Computed values

Bi2Na3NpTe6 (space group C2/m) | r2SCAN+rVV10 | atomic volume: 32.5 Å³/atom
Pd12Cu6Ge (space group R-3) | DFT (r2SCAN) | atomic volume: 13.9 Å³/atom
Ag2CsO4V (space group I-42m) | DFT (r2SCAN) | atomic volume: 16.7 Å³/atom
Co2NNiPt (space group P4/mmm) | DFT (r2SCAN) | atomic volume: 10.9 Å³/atom
InRh2Sc (space group P4/mmm) | DFT (r2SCAN) | atomic volume: 16.3 Å³/atom
FeGeIrTi (space group F-43m) | DFT (r2SCAN) | atomic volume: 13.6 Å³/atom
Lu5Ge3O (space group P63/mcm) | DFT (r2SCAN) | atomic volume: 19.6 Å³/atom
SSeV (space group R-3m) | r2SCAN+rVV10 | atomic volume: 19.3 Å³/atom
AgCeSTe (space group R-3m) | r2SCAN+rVV10 | atomic volume: 27.1 Å³/atom
Li2GeS3 (space group Cmc21) | DFT (r2SCAN) | atomic volume: 20.4 Å³/atom
AlGa9Mg2 (space group P4/mmm) | DFT (r2SCAN) | atomic volume: 17.6 Å³/atom
NiPt2W (space group I4/mmm) | DFT (r2SCAN) | atomic volume: 14.1 Å³/atom
orthorhombic Fe3B (space group Pnma) | DFT (r2SCAN) | atomic volume: 10.0 Å³/atom
Nb6InSb (space group Pm-3) | DFT (r2SCAN) | atomic volume: 18.6 Å³/atom
Sc3HfPt4 (space group Pmmm) | DFT (r2SCAN) | atomic volume: 17.9 Å³/atom
AuSc6Zn5 (space group Cmmm) | DFT (r2SCAN) | atomic volume: 18.6 Å³/atom
CuLa8Sn2 (space group C2/m) | DFT (r2SCAN) | atomic volume: 32.2 Å³/atom
N8Nd5Pm3 (space group R-3m) | DFT (r2SCAN) | atomic volume: 16.9 Å³/atom
Ag2I4Mn (space group P-42m) | r2SCAN+U+rVV10 | atomic volume: 35.8 Å³/atom
Rb2S4TaTl (space group I-4) | r2SCAN+rVV10 | atomic volume: 33.3 Å³/atom
C16H16CuN2O10 (space group P-1) | r2SCAN+rVV10 | atomic volume: 9.4 Å³/atom [measured: volume 10.16 Å³/atom (296 K, diffraction)]
marcasite-type FeSe2 (space group Pnnm) | DFT (r2SCAN) | atomic volume: 16.4 Å³/atom [measured: volume 16.52 Å³/atom (198 K, diffraction)]
Ba2SrZn9 (space group R-3m) | DFT (r2SCAN) | atomic volume: 22.4 Å³/atom
Cl6InK2Pm (space group R3) | r2SCAN+rVV10 | atomic volume: 33.0 Å³/atom
Cu3Ni2Y (space group P6/mmm) | DFT (r2SCAN) | atomic volume: 13.9 Å³/atom
Br7Cu2K3 (space group I4/mmm) | r2SCAN+U+rVV10 | atomic volume: 27.9 Å³/atom
HfMg2N4Sn (space group P2/m) | DFT (r2SCAN) | atomic volume: 11.2 Å³/atom
Au3Ca2In6 (space group P-62m) | DFT (r2SCAN) | atomic volume: 25.0 Å³/atom
xenotime thulium phosphate | DFT (r2SCAN) | atomic volume: 11.5 Å³/atom [measured: volume 11.62 Å³/atom (diffraction)]
Nb3W (space group Fm-3m) | DFT (r2SCAN) | atomic volume: 17.4 Å³/atom
CuO6SbTe (space group P-31c) | r2SCAN+U | atomic volume: 12.3 Å³/atom
BaCeCuS4 (space group P2_1/m) | DFT (r2SCAN) | atomic volume: 23.0 Å³/atom